InNbS₃ in No. 11
functional: HSE12
calculated energy band gap: 0.00 eV

C6H2Cl2O4 in P21/c, at 1.5 GPa
functional: LDA
calculated energy band gap: 0.81 eV

CrTiN₂ in No. 8
functional: PBEsol+DMFT
calculated energy band gap: 0.00 eV

MgHg2ZnTe4 in P-4m2, +1% uniaxial strain along [001], other dimensions held
functional: HSE06
calculated energy band gap: 1.08 eV

copper cadmium germanium selenide in No. 82, keeping the Cu₂ZnGeSe₄ lattice
functional: HSE06
calculated energy band gap: 1.20 eV
expt.: unstrained Cu2CdGeSe4 (α, stannite type, I-42m): band gap = 1.2 eV

Zr₄GaSiC₂ in No. 187
functional: WC
calculated energy band gap: 0.00 eV

Ti₂TaMoC₃ in No. 1
functional: PBEsol
calculated energy band gap: 0.00 eV

Co2NiPd in P21/m, on the lattice of Co2NiCu
functional: HSE12s
calculated energy band gap: 0.00 eV

ScSbIn2O6 in R3
functional: HSE06
calculated energy band gap: 2.42 eV

KAgCl₃ in No. 167, initially R3c
functional: HSE06
calculated energy band gap: 0.00 eV

PAsTe₃ in No. 11
functional: WC
calculated energy band gap: 0.00 eV

NaLi3Au4Br8 in R-3m, +2.4% biaxial strain in the (0001) plane
functional: HSE06
calculated energy band gap: 4.06 eV

C₅H₄F₂OS₂ in No. 15
functional: r2SCAN+rVV10
calculated energy band gap: 3.52 eV

ceria (CeO2) in Fm-3m
functional: HSE06
calculated energy band gap: 3.60 eV
expt.: band gap = 3.2 eV (bulk)

Na₂LaYSe₄ in No. 10
functional: HSE06
calculated energy band gap: 2.82 eV

orthorhombic antimony selenide, shear strain of +4.5% between the [001] and [010] directions
functional: r2SCAN+D4
calculated energy band gap: 1.14 eV
expt.: unstrained Sb2Se3 (orthorhombic, Pnma): band gap = 1.2 eV

BaSrZrTaO₆ in No. 129, shear strain of +1.5% between the [001] and [110] directions
functional: r2SCAN
calculated energy band gap: 0.00 eV

HgZnSe₂ in No. 26
functional: HSE06
calculated energy band gap: 0.93 eV

In3AlP2Sb2 in Cmm2
functional: HSE06
calculated energy band gap: 0.76 eV

SnGe3Pb10 in R3m
functional: HSE06
calculated energy band gap: 0.00 eV

Mg₄Sn₂S₃Se₃ in No. 8
functional: HSE06
calculated energy band gap: 1.27 eV

Ti2Si2MoC5 in P3m1
functional: PBEsol+DMFT
calculated energy band gap: 0.00 eV

AgCu4NiSn2 in Pm, -1% biaxial strain in the (010) plane
functional: PBEsol
calculated energy band gap: 0.00 eV

Y₂BiC₂ in No. 139, keeping the Y₂BiO₂ lattice
functional: PBEsol
calculated energy band gap: 0.00 eV

lanthanum fluorosulfide in No. 194
functional: PBEsol
calculated energy band gap: 1.75 eV
expt.: LaSF (P4/nmm): optical gap = 2.8 eV (at an unstated temperature)

Pd₄Zn₃Ag₂ in No. 71, keeping the Pd₄Cd₃Ag₂ lattice
functional: r2SCAN
calculated energy band gap: 0.00 eV

C7H4Cl2Se in P21/m
functional: DD-RSH-CAM
calculated energy band gap: 2.61 eV

CdGa₂SiAs₄ in No. 121
functional: r2SCAN-L
calculated energy band gap: 0.56 eV

lithium orthotantalate in No. 51
functional: HSE06
calculated energy band gap: 2.35 eV
expt.: Li3TaO4 (alloy, Fm-3m): band gap = 4.65 eV

CsCdTlP2 in C2/m
functional: HSE06
calculated energy band gap: 0.65 eV

cinnabar-type mercury selenide, keeping the HgS lattice
functional: PBE0@PBE
calculated energy band gap: 1.66 eV
expt.: unstrained HgSe (F-43m): band gap = 0.0 eV (zero-gap material)

SrSO in Imm2, on the lattice of CaSO
functional: DSH
calculated energy band gap: 3.82 eV